| Crystal | Symmetry | System | Method | Remark | V/N [Å3/atom] | observed |
|---|---|---|---|---|---|---|
| YF3 (yttrium fluoride) | P-3m1, trigonal | at 12 GPa | AM05 | - | 13.0 | YF3 (Pnma) at ambient pressure: volume = 11.96 Å³/atom (diffraction) |
| LiPbN | P42/mmc, tetragonal | at 6 GPa | PET-MAD-S 1.6 (machine-learned potential) | - | 15.6 | - |
| ordered Cd0.5Hg0.5S | R3m, rhombohedral | - | PET-OMat-S (machine-learned potential) | - | 26.5 | - |
| In3PAs2 | Imm2, orthorhombic | - | PET-OMat-S (machine-learned potential) | - | 28.5 | - |
| LuTi5 | P6/mmm, hexagonal | - | MACE-MPA-0 (machine-learned potential) | doubtful: it relaxed to a cell whose proportions differ from the given one's by over 8% | 20.7 | - |
| Hf4Zr4C3N5 | Cm, monoclinic | - | vdW-DF-C09 | - | 12.0 | - |
| NiRu | R-3m, rhombohedral | +2.4% biaxial strain in the (0001) plane | DFT-PBEsol | - | 12.5 | - |
| C11b FeAl2 | - | - | DFT-PBEsol | - | 12.5 | - |
| ordered SrZr0.5Ti0.5O3 | P4/mmm, tetragonal | P4/mmm order with 67% unlike pairs | rigid-ion Morse (force field) | - | 13.2 | - |
| InSbO4 (indium antimonate) | P3121, trigonal | - | DFT (r2SCAN) | - | 16.6 | - |
| Si7C4Ge3 | Cm | +1.5% uniaxial strain along [001] | DFT-PBE | - | 14.5 | - |
| ordered Mg0.5Hg0.25Zn0.25O | P4/mmm, tetragonal | +1.5% biaxial strain in the (100) plane | DFT (r2SCAN) | - | 11.3 | - |
| HfTa4W2C7 | R3m, rhombohedral | - | DFT-PBEsol | - | 10.9 | - |
| ordered Ga0.5In0.5P0.25Sb0.75 | R3m, rhombohedral | - | MACE-MPA-0 (machine-learned potential) | - | 30.7 | - |
| Sc2Ge3Te6 | R3m | -1% biaxial strain in the (0001) plane | rev-vdW-DF2 | - | 28.2 | - |
| ordered PbS0.4Se0.6 | C2/m, monoclinic | - | SevenNet-l3i5 (machine-learned potential) | - | 28.9 | - |
| Au5CuSn6 | P-3m1, trigonal | -1.6% biaxial strain in the (0001) plane | DFT (r2SCAN) | - | 21.7 | - |
| ordered Si0.5Sn0.5 | Cm, monoclinic | +2% biaxial strain in the (001) plane | MACE-MPA-0+D3(BJ) (machine-learned potential) | - | 26.9 | - |
| CuSn3O4 | P4mm, tetragonal | - | rev-vdW-DF2 | - | 16.8 | - |
| MnSSe | P2/m, monoclinic | - | rev-vdW-DF2 | - | 18.5 | - |
| ordered Hf0.5Zr0.5Si | P21/m, monoclinic | +0.5% biaxial strain in the (001) plane | WC | - | 17.2 | - |
| ordered In0.75Al0.25N | P3m1, trigonal | - | DFT-PBEsol | - | 14.2 | - |
| Ga2AlAs3 | I-4m2, tetragonal | +1% biaxial strain in the (001) plane | DFT-PBE | - | 23.9 | - |
| anatase-type SnO2 | I41/amd | +1.2% biaxial strain in the (001) plane | DFT-PBEsol | - | 13.9 | unstrained SnO2 (P42/mnm): volume = 11.92 Å³/atom (diffraction) |
| ordered Ga0.5Al0.5N | Cm, monoclinic | -2.4% biaxial strain in the (100) plane | CHGNet 0.3.0 (machine-learned potential) | - | 10.8 | - |
| Ba2AgSb | Fm-3m, cubic | - | SevenNet-l3i5 (machine-learned potential) | - | 37.3 | - |
| TiTaW6 | Pmmm, orthorhombic | - | DFT (r2SCAN) | - | 16.1 | - |
| HgSiBi2 | P3m1 | - | MACE-MPA-0 (machine-learned potential) | - | 36.1 | - |
| chalcopyrite copper indium telluride | - | +1.5% biaxial strain in the (110) plane | PBE+D4 | - | 31.0 | unstrained CuInTe2 (I-42d): volume = 29.33 Å³/atom (diffraction) |
| Ti3Nb3C4 | P3m1 | - | DFT (r2SCAN) | - | 12.8 | - |
| Mo3CrS4Se4 | P3m1, trigonal | +0.8% uniaxial strain along [11-20] | rVV10 | - | 19.6 | - |
| TaNb3C4 | C2/m | at 3 GPa | DFT (r2SCAN) | - | 11.1 | - |